DFT results

Calculations on tetragonal intermetallic Y₂Pd₄Ga₃Sn in P4̄m2 with r2SCAN yield a volume per atom of 19.0 Å³ per atom. Calculations on BaAmF5 in C2/c with r2SCAN yield a volume per atom of 16.1 Å³ per atom. Calculations on rhombohedral rubidium potassium indium fluoride RbK₂In₃F₁₂ in R3̄m with r2SCAN yield a volume per atom of 18.5 Å³ per atom. With r2SCAN+rVV10, we obtain for monoclinic C₁₄H₁₅NO in Pc a volume per atom of 8.6 Å³ per atom. With r2SCAN, we obtain for tetragonal BaSrAg₂Te₂F₂ in P4mm a volume per atom of 23.9 Å³ per atom. Calculations on Rb3K3HgBr8 in R-3m with r2SCAN+rVV10 yield a volume per atom of 38.7 Å³ per atom. Calculations on orthorhombic potassium copper fluoride KCuF₅ in Imma with r2SCAN yield a volume per atom of 15.1 Å³ per atom. Calculations on Cs2Pt(IO3)6 in R-3 with r2SCAN yield a volume per atom of 17.1 Å³ per atom. As measured, MoNi3 (Pmmn) has a volume of 11.90 Å³/atom (diffraction). With r2SCAN, we obtain for D022 MoNi3 in I4/mmm a volume per atom of 11.6 Å³ per atom. Calculations on monoclinic strontium aluminum silicide Sr₂Al₂Si₃ in C2/m with r2SCAN yield a volume per atom of 24.5 Å³ per atom. Calculations on tetragonal intermetallic Sc₂HfIr₃ in P4/mmm with r2SCAN yield a volume per atom of 16.9 Å³ per atom. Calculations on MnFe14Ir in Cmmm with r2SCAN yield a volume per atom of 12.2 Å³ per atom.